formula & symmetry & system & functional & remark & result & expt. \\
\hline
shandite-type Ni₃Sn₂S₂ & R3̄m & -2.4% uniaxial strain along [0001] & LDA+SOC & - & DOS within ~0.2 eV of EF 0.466 states/eV per atom & - \\
CsCl-type MgPd & Pm-3m & +2% biaxial strain in the (001) plane & RPBE & - & DOS within ~0.2 eV of EF 0.349 states/eV per atom; polarization-averaged intraband plasma energy 7.113 eV; ab-plane unscreened plasma frequency 7.686 eV; ħω_p,c 5.798 eV; ρ × λ (directional average) 10.11 10⁻¹⁶ Ω m²; bulk resistivity × MFP, basal plane 8.599 10⁻¹⁶ Ω m² & - \\
intermetallic Pt₂Al₃ & P3̄m1 & at 10 GPa & DFT-LDA & - & DOS within ~0.2 eV of EF 0.170 states/eV per atom & - \\
intermetallic TiTaMoAl & P4mm & - & DFT (PBEsol) & - & DOS within ~0.2 eV of EF 0.508 states/eV per atom; polycrystalline shear modulus in the Voigt-Reuss-Hill approximation 78.85 GPa; aggregate Young's modulus Y (VRH) 204.7 GPa; elastic stiffness constant C11 276.8 GPa; elastic stiffness constant C12 126.8 GPa; elastic stiffness constant C13 121.2 GPa & - \\
intermetallic CuAl₃ & Cmmm & - & DFT (r2SCAN) & - & DOS within ~0.2 eV of EF 0.335 states/eV per atom; mean Fermi velocity ⟨vF⟩ 10.64 10⁵ m/s & - \\
TiS & P4/nmm & - & GFN1-xTB (tight binding) & - & DOS within ~0.2 eV of EF 4.363 states/eV per atom; mean Fermi velocity ⟨vF⟩ 0.643 10⁵ m/s; elastic stiffness constant C11 95.63 GPa; elastic stiffness constant C12 74.02 GPa; elastic stiffness constant C13 86.82 GPa; elastic stiffness constant C33 184.1 GPa & - \\
intermetallic HfNi₂Ga & Fm3̄m & - & DFT (PBEsol) & - & DOS within ~0.2 eV of EF 0.701 states/eV per atom; mean Fermi velocity ⟨vF⟩ 3.605 10⁵ m/s & - \\
Al & Fm-3m & - & DFT (PBE) & - & DOS within ~0.2 eV of EF 0.383 states/eV per atom; mean Fermi velocity ⟨vF⟩ 14.92 10⁵ m/s; polarization-averaged intraband plasma energy 12.34 eV; ρ × λ (directional average) 5.174 10⁻¹⁶ Ω m² & plasma energy 14.75 eV (fcc, optical), product of resistivity and mean free path 7.6 10⁻¹⁶ Ω m² (single crystal, by Fuchs' model, residual resistivity against thickness) \\
B2 MgY & Pm3̄m & - & PBE+SOC & - & DOS within ~0.2 eV of EF 1.254 states/eV per atom; mean Fermi velocity ⟨vF⟩ 3.010 10⁵ m/s & - \\
tungsten vanadium carbide WVC₂ & R3m & - & PBEsol+SOC & - & DOS within ~0.2 eV of EF 0.625 states/eV per atom; mean Fermi velocity ⟨vF⟩ 3.661 10⁵ m/s & - \\
AlB2-type NbB2 & P6/mmm & - & LAK & - & DOS within ~0.2 eV of EF 0.320 states/eV per atom; mean Fermi velocity ⟨vF⟩ 8.717 10⁵ m/s & - \\
intermetallic RuMo & P3̄m1 & on the lattice of RuIr & optB88-vdW & - & DOS within ~0.2 eV of EF 0.927 states/eV per atom; mean Fermi velocity ⟨vF⟩ 4.435 10⁵ m/s & - \\
hcp lanthanum metal & P6₃/mmc & - & DFT (PBEsol) & doubtful & DOS within ~0.2 eV of EF 1.775 states/eV per atom; mean Fermi velocity ⟨vF⟩ 3.356 10⁵ m/s & - \\
LiMg & P-6m2 & on the lattice of LiPt & DFT (r2SCAN) & - & DOS within ~0.2 eV of EF 0.393 states/eV per atom; mean Fermi velocity ⟨vF⟩ 7.949 10⁵ m/s & - \\
intermetallic BaRh₂ & Fd3̄m & on the lattice of BaPt2 & DFT (PBEsol) & - & DOS within ~0.2 eV of EF 1.419 states/eV per atom & - \\
AlB2-type YB2 & P6/mmm & -3.6% biaxial strain in the (0001) plane & DFT (PBE) & - & DOS within ~0.2 eV of EF 0.371 states/eV per atom; mean Fermi velocity ⟨vF⟩ 5.861 10⁵ m/s; polarization-averaged intraband plasma energy 5.599 eV; ab-plane unscreened plasma frequency 5.939 eV; ħω_p,c 4.848 eV; ρ × λ (directional average) 9.982 10⁻¹⁶ Ω m² & - \\
C15 ZrW₂ & - & - & DFT (PBEsol) & - & DOS within ~0.2 eV of EF 0.443 states/eV per atom; polycrystalline shear modulus in the Voigt-Reuss-Hill approximation 90.19 GPa; aggregate Young's modulus Y (VRH) 239.1 GPa; elastic stiffness constant C11 332.6 GPa; elastic stiffness constant C12 175.8 GPa; elastic stiffness constant C44 99.03 GPa & - \\
intermetallic LiRhAl₂ & Fm3̄m & - & DFT (PBEsol) & - & DOS within ~0.2 eV of EF 0.366 states/eV per atom; mean Fermi velocity ⟨vF⟩ 8.124 10⁵ m/s; polycrystalline shear modulus in the Voigt-Reuss-Hill approximation 64.54 GPa; aggregate Young's modulus Y (VRH) 165.9 GPa; elastic stiffness constant C11 170.5 GPa; elastic stiffness constant C12 107.8 GPa & - \\
Zr₂CN & P3̄m1 & - & DFT (PBEsol) & - & DOS within ~0.2 eV of EF 0.337 states/eV per atom; mean Fermi velocity ⟨vF⟩ 4.876 10⁵ m/s; polarization-averaged intraband plasma energy 4.394 eV; ab-plane unscreened plasma frequency 3.657 eV; ħω_p,c 5.584 eV; ρ × λ (directional average) 13.89 10⁻¹⁶ Ω m² & - \\
alpha-titanium & - & - & DFT (PBEsol) & - & DOS within ~0.2 eV of EF 1.053 states/eV per atom; mean Fermi velocity ⟨vF⟩ 2.552 10⁵ m/s; polarization-averaged intraband plasma energy 3.937 eV; ab-plane unscreened plasma frequency 3.892 eV; ħω_p,c 4.027 eV; ρ × λ (directional average) 11.36 10⁻¹⁶ Ω m² & plasma energy 2.52 eV (Drude fit by eye to infrared optical constants) \\
TaN & P-62m & at 6 GPa & DFT (PBE) & - & DOS within ~0.2 eV of EF 0.089 states/eV per atom & - \\
WNbGeSi₃ & P4mm & - & DFT (PBE) & - & DOS within ~0.2 eV of EF 0.253 states/eV per atom & - \\
intermetallic TiTaNb₂ & P4mm & - & AM05 & - & DOS within ~0.2 eV of EF 1.619 states/eV per atom; mean Fermi velocity ⟨vF⟩ 3.837 10⁵ m/s & - \\
intermetallic Ti₂Cd & I4/mmm & - & DFT-LDA & - & DOS within ~0.2 eV of EF 0.663 states/eV per atom & - \\
Zr2Ag & I4/mmm & -0.75% biaxial strain in the (001) plane & DFT (PBEsol) & - & DOS within ~0.2 eV of EF 0.668 states/eV per atom; mean Fermi velocity ⟨vF⟩ 4.075 10⁵ m/s; polarization-averaged intraband plasma energy 4.256 eV; ab-plane unscreened plasma frequency 4.080 eV; ħω_p,c 4.588 eV; ρ × λ (directional average) 13.41 10⁻¹⁶ Ω m² & - \\
Mo₂N (dimolybdenum nitride) & P4₂/mnm & on the lattice of Ti2N & WC & - & DOS within ~0.2 eV of EF 0.697 states/eV per atom & - \\
intermetallic CuTaW₂ & P4mm & - & DFT (PBE) & - & DOS within ~0.2 eV of EF 0.437 states/eV per atom; mean Fermi velocity ⟨vF⟩ 3.878 10⁵ m/s & - \\
epsilon-TiH2 & I4/mmm & at 5 GPa & DFT (PBE) & - & DOS within ~0.2 eV of EF 0.359 states/eV per atom; mean Fermi velocity ⟨vF⟩ 2.616 10⁵ m/s; polarization-averaged intraband plasma energy 3.200 eV; ab-plane unscreened plasma frequency 3.122 eV; ħω_p,c 3.351 eV; ρ × λ (directional average) 15.44 10⁻¹⁶ Ω m² & - \\
hcp zinc metal & - & +4.5% biaxial strain in the (11-20) plane & DFT-LDA & - & DOS within ~0.2 eV of EF 0.239 states/eV per atom; mean Fermi velocity ⟨vF⟩ 12.95 10⁵ m/s; strain energy per atom 32.35 meV atom⁻¹; mean in-plane normal stress in the tension-positive convention 6.979 GPa & - \\
palladium boride PdB & Pnma & on the lattice of CoB & DFT-LDA & - & DOS within ~0.2 eV of EF 0.217 states/eV per atom & - \\
AlIn₂N₂P & I4̄m2 & - & DFT (PBEsol) & doubtful & DOS within ~0.2 eV of EF 0.043 states/eV per atom & - \\
delta-hafnium(III) nitride & - & at 20 GPa & DFT (r2SCAN) & - & DOS within ~0.2 eV of EF 0.277 states/eV per atom; mean Fermi velocity ⟨vF⟩ 11.81 10⁵ m/s; polarization-averaged intraband plasma energy 9.794 eV; ρ × λ (directional average) 6.311 10⁻¹⁶ Ω m² & HfN (Fm-3m): plasma energy 8.09 eV (film, 295 K, Drude-Lorentz fit to published optical spectra) \\